First-principles data

At the SevenNet-l3i5 (machine-learned potential) level, K2OsH5Br (space group I4mm) (remark: not the ground state; doubtful: it relaxed to a cell whose proportions differ from the given one's by over 8%) shows a V/N of 20.0 A^3/atom.
At the DFT (PBE) level, Ga2NP (space group R3m) shows a lattice parameter along the a axis of 3.561 angstrom, a c of 17.66 angstrom, a density of 4.736 g cm⁻³ and a mean nearest-neighbor separation of 2.089 angstrom.
According to DFT (PBE), BiSeCl (space group Pnma) has a theoretical band gap of 1.58 eV.
According to EAM (force field), Au$_{2}$NiAg (space group No. 216) (remark: without LO-TO splitting) has a maximum zone-center phonon frequency (no LO-TO splitting) of 164 cm⁻¹.
At the LAK level, ScN (space group No. 194) (initially NiAs-type) shows a V/N of 12.0 A^3/atom. Measurements on ScN (Fm-3m) find a volume of 11.46 Å³/atom (diffraction).
According to DFT (PBEsol), ordered Ga$_{0.5}$Al$_{0.5}$P$_{0.5}$Sb$_{0.5}$ (space group No. 160) (biaxial ε$_{∥}$ = -1.5%, (10$\bar{1}$0) plane) has a lowest zone-centre optic mode frequency (negative when imaginary) of 59.60 cm⁻¹.
According to DFT (PBEsol), V$_{2}$N (space group No. 136) has a formation energy of -1.19 eV/atom. In experiments on V2N (P-31m), the formation enthalpy is -264.5 kJ/mol (298 K).
At the DFT (PBE) level, a nanosheet of HfSn$_{3}$Se$_{6}$S$_{2}$ (-0.75% in-plane biaxial strain) (remark: doubtful: the gap is so narrow that the bands may be inverted) shows an electron band mass of 0.35 m_e.